Calculated properties

crystal & space group & observed & functional & cell volume per atom [Å³/atom] \\
\hline
RbFeO2 & Pna2_1, no. 33 & RbFeO2 (Pbca): volume = 16.86 Å³/atom (298 K, diffraction) & r2SCAN+U & 17.2 \\
NH4MnF3 & P-4m2 & - & r2SCAN+rVV10 & 8.2 \\
(H3P2O2Cl3)(HCl)2 & P1, no. 1 & - & r2SCAN+D3 & 18.6 \\
BiUO4 & C2/c, no. 15 & - & r2SCAN & 13.8 \\
KIrCl4F2 & C2/c, no. 15 & - & r2SCAN & 25.7 \\
BaPbVI6 & R3, no. 146 & - & PBE & 47.2 \\
Na5Ca3Mn2Se10 & C2/m & - & r2SCAN & 23.9 \\
Na2CrSe2 & Cmc2_1, no. 36 & - & PBE & 24.0 \\
AgNiCrF6 & R3, no. 146 & - & PBE & 13.3 \\
Zr6AgAu & Pm-3, no. 200 & - & r2SCAN & 21.1 \\
PuW2O7 & Cmc21 & - & r2SCAN & 12.6 \\
Cs2O & Fd-3m, no. 227 & Cs2O (R-3m): volume = 33.10 Å³/atom (diffraction) & r2SCAN+rVV10 & 32.0 \\
YBiSe3 & R3m & - & PBE & 30.8 \\
AgBe2AlTe4 & I-4, no. 82 & - & HSE06 & 26.2 \\
TiBr3 & P-1, no. 2 & volume = 27.89 Å³/atom (diffraction) & PBE & 32.8 \\
B2 RhAl & - & - & r2SCAN & 13.2 \\
LaHI2 & P63/mmc & - & r2SCAN+rVV10 & 29.9 \\
TiFeAs & P-62m, no. 189 & - & r2SCAN & 13.9 \\
FeHfF6 & P-1 & - & r2SCAN+U & 15.2 \\
MgNi2H6 & P6/mmm, no. 191 & - & r2SCAN & 7.1 \\
Y3Sn & Pm-3m, no. 221 & - & r2SCAN & 28.8 \\
GdYIr3Ga & R3m, no. 160 & - & r2SCAN & 17.9 \\
Ba2PbWO6 & C2/m, no. 12 & - & r2SCAN & 16.1 \\
LiCoFeO4 & Cm, no. 8 & - & r2SCAN & 9.4 \\